* hexagonal ZnS, +2% equibiaxial strain in (0001): PBE0@PBE computed Eg (direct) 3.975 eV [lab value: unstrained ZnS (2H, P63mc): band gap = 3.91 eV (2 K, gap at Gamma)]
* Mg2ZnCl6 (space group C2/m, monoclinic), -1% equibiaxial strain in (100): PBE+D3(BJ) mean atomic volume 21 Å³ per atom
* rock-salt ScAs (space group Fm-3m): r²SCAN+rVV10 electronic density of states near the Fermi level (within about 0.2 eV) 0.109 states/eV per atom
* wurtzite GaAs (space group P6_3mc, hexagonal), -1.2% equibiaxial strain in (0001): GFN1-xTB (tight binding) mean atomic volume 24 Å³ per atom [lab value: unstrained GaAs (F-43m): volume = 22.59 Å³/atom (diffraction)]
* cubic double perovskite La2MnCoO6 (space group Fm-3m, cubic): revPBE net spin moment 0.6 μ_B/atom [lab value: La2MnCoO6 (P21/c): saturation moment per atom = 0.568 μB (powder, 5 K, vibrating-sample magnetometry at 5 T)]
* Ba3V3Tl2 (space group P6_3/mmc, hexagonal): DFT (PBE) mean atomic volume 32 Å³ per atom
* CuAu-ordered In0.5Ga0.5Sb (space group P-4m2, tetragonal), +2% equibiaxial strain in (001): DFT (LDA) lowest zone-center optical phonon frequency (negative if imaginary) 41.88 cm^-1
* Li2TaNbO6 (space group R-3), at 2 GPa: DFT (PBE) mean atomic volume 11 Å³ per atom
* CuCdGaO3 (space group P3m1, trigonal), 8 GPa: DFT (LDA) computed band gap 0.0 eV
* CaMg2Sb2 (space group P-3m1, trigonal), +1.5% equibiaxial strain in (0001), other strain components zero: HSE06@PBE computed band gap 1.2 eV
* SrPb2Zr3O9 (space group Amm2): MACE-MPA-0 (machine-learned potential) lowest zone-center optical phonon frequency (negative if imaginary) -53.68 cm^-1
* B2 AgZn: DFT (PBEsol) mean atomic volume 15 Å³ per atom [lab value: volume = 15.72 Å³/atom (diffraction)]
* CoVO4 (space group Cmmm): MACE-MPA-0 (machine-learned potential) lowest zone-center optical phonon frequency (negative if imaginary) -203.4 cm^-1
* HfWSi4 (space group Cmmm): r²SCAN+rVV10 computed band gap 0.0 eV
* cubic ZrO2 (space group Fm-3m): SevenNet-l3i5 (machine-learned potential) mean atomic volume 11 Å³ per atom [lab value: volume = 10.99 Å³/atom (diffraction)]
* ordered In0.2Ga0.8P0.4Sb0.6 (space group R3m, rhombohedral): r²SCAN+rVV10 (remark: doubtful) electronic density of states near the Fermi level (within about 0.2 eV) 0.022 states/eV per atom
* FePdB2 (space group I-4m2, tetragonal): PET-OMat-S (machine-learned potential) bulk modulus B 218 GPa
* Hf2Ti2MoN5 (space group I4mm, tetragonal): DFT (PBEsol) crystal density 9.932 g/cm^3, ⟨dNN⟩ 2.136 Å, lattice constant a 3.074 Å, unit-cell edge length c 21.89 Å, ⟨d⟩ from the Mo site to its 6 NNs 2.185 Å
* stannite-type Cu2ZnSnSe4, +1.6% equibiaxial strain in (001): SevenNet-0 (machine-learned potential) strain energy 1.899 meV/atom, average in-plane stress (tensile positive) 0.783 GPa
* SnSi3C2Ge2 (space group Pm): PET-MAD-S 1.6 (machine-learned potential) bulk modulus B 109 GPa
* VMoI6 (space group P-31m, trigonal): r²SCAN+rVV10 largest local magnetic moment (spin contribution) 2.355 Bohr magnetons
* RbLaMn4As4 (space group C2/m, monoclinic): DFT (PBE) lattice constant a 13.64 Å, unit cell dimension b 4.042 Å, unit-cell edge length c 8.102 Å, crystal density 5.771 g/cm^3, ⟨dNN⟩ 2.646 Å, lattice parameter β (conventional cell) 106.6 degrees
* FeCo3Ni (space group R3m, rhombohedral): DFT (PBEsol) net spin moment 1.6 μ_B/atom
* ordered W0.5Mo0.5 (space group Cmmm, orthorhombic), +1.5% equibiaxial strain in (010): DFT (LDA) lattice constant a 3.176 Å, unit cell dimension b 4.364 Å, unit-cell edge length c 4.499 Å, crystal density 14.90 g/cm^3, ⟨dNN⟩ 2.699 Å, shortest Mo–X distance (X in the first shell) 2.699 Å